Within DFT-r2SCAN, BeWN2(10-14) (R3m) (remark: may be polar) is found to have an E_surf of 2.87 J/m2. Within r2SCAN+rVV10, RbKLi2O2 (Pcca) is found to have a ΔEf of -1.58 eV atom⁻¹. Al3BN4 (I-42m) was studied in DFT-r2SCAN, where its ρ equals 3.34 g/cm³, its energy above the lowest-energy combination of other phases equals 213 meV per atom and its E_coh equals 5.87 eV atom⁻¹. CaAl2C2 (P-3m1) was studied in DFT-r2SCAN, where its atomic volume equals 13.0 Å^3/atom. Li4Ca3Si2N6 (C2/m) was studied in an estimate of Ce³⁺'s light (r2SCAN+U ΔSCF and a learned potential's force constants), where its estimated ΔE_Stokes(Ce³⁺) equals 0.21 eV and its est. emission FWHM per band (Ce³⁺ doublet, 300 K) equals 191 meV. Within DFT-HSE06, Mo2Sb2O11 (P-1) is found to have a calculated bandgap energy of 2.62 eV. Ta9S (P4/nmm) was studied in DFT-r2SCAN, where its calculated band gap Eg of an isolated single layer equals 0.00 eV. A neutral Ga vacancy in Zr2AuGa (Amm2) was studied in DFT-r2SCAN, where its M_tot(with vacancy) − M_tot(pristine) equals 0.00 μ_B. Within r2SCAN+rVV10, Th2BCl2 (R-3m) is found to have a surface energy for the energetically favored orientation and termination of 0.12 J/m2 and a work function of the most stable termination of the lowest-energy surface of 4.44 eV. The (32-1) surface of NbCu2Au15In2 (C2/m) was studied in DFT-r2SCAN, where its r2SCAN molecular adsorption energy of H2 equals -0.57 eV. Within r2SCAN+rVV10, CaBi2O6 (P4_2/mnm) is found to have an atomic volume of 14.0 Å^3/atom. Within r2SCAN+U, Tl8Ru8O27 (C2) is found to have a net magnetic moment μ of 0.00 μ_B/atom. Within DFT-r2SCAN, Sr6HfO8 (Fm-3m) is found to have a net magnetic moment μ of 0.00 μ_B/atom. Ti3N4 (C2/m) was studied in DFT-r2SCAN, where its atomic volume equals 10.6 Å^3/atom. Cs3LiCuCl5 (Pnma) was studied in r2SCAN+rVV10, where its ρ equals 3.47 g/cm³, its energy above the lowest-energy combination of other phases equals 18 meV per atom and its E_coh equals 3.42 eV atom⁻¹. Within r2SCAN+rVV10, BeSi2Te (R3m) is found to have a net magnetic moment μ of 0.00 μ_B/atom. YAl4C3N (C2/m) was studied in DFT-r2SCAN, where its ρ equals 3.77 g/cm³ and its E_coh equals 5.76 eV atom⁻¹. Within r2SCAN+D4, LiSb4Te4 (P-3m1) is found to have an atomic volume of 30.1 Å^3/atom. Ti2MoHg(210) (Fm-3m) was studied in r2SCAN+rVV10, where its E_vac − EF equals 4.10 eV. Within DFT-r2SCAN, Cs2Sn(IO3)6 (R-3) is found to have a calculated bandgap energy of 3.74 eV. Within DFT-PBEsol, CrB-type yttrium monosilicide is found to have a net magnetic moment μ of 0.00 μ_B/atom. Within DFT-r2SCAN, Co3Ni2Pd (C2/m) is found to have an atomic volume of 11.5 Å^3/atom. Pb2NiF6 (P-3m1) was studied in r2SCAN+U+rVV10, where its maximum local magnetic moment equals 1.73 μ_B, its Js equals 0.00 T and its energy advantage of parallel spin alignment over the best alternative arrangement equals -1 meV per magnetic atom. Within the study of doping limits (r2SCAN+rVV10, against HSE06's band edges), Na4P2Se6 (C2/m) is found to have a p-type pinning energy relative to the VBM of 0.73 eV. VSb2I2 (P-3m1) was studied in r2SCAN+D3, where its ρ equals 5.36 g/cm³ and its energy above the lowest-energy combination of other phases equals 35 meV per atom. The (010) surface of InSn2Bi (Pmmn) was studied in r2SCAN+rVV10, where its E_vac − EF equals 4.10 eV. KLi3Ba2Y2ZrO9 (C222_1) was studied in DFT-r2SCAN, where its atomic volume equals 14.2 Å^3/atom. The (001) surface of ScZr2V3N3 (Pmmn) was studied in DFT-r2SCAN, where its E_vac − EF equals 2.56 eV. Within DFT-r2SCAN, tetragonal lithium metaborate is found to have a calculated min. direct gap of 8.25 eV. As measured, LiBO2 (P21/c) has an optical gap of 7.56 eV (vacuum-UV transmission cutoff). Within DFT-HSE06, LaBi7Fe6(BO3)14 (R-3) is found to have an atomic volume of 11.1 Å^3/atom. Within DFT-r2SCAN, γ-calcium metaphosphate (Cc) is found to have an atomic volume of 13.1 Å^3/atom. As measured, it has a volume of 13.07 Å³/atom (296 K, diffraction). FeSi22O44(PO4) (P1) was studied in DFT-r2SCAN, where its atomic volume equals 12.7 Å^3/atom.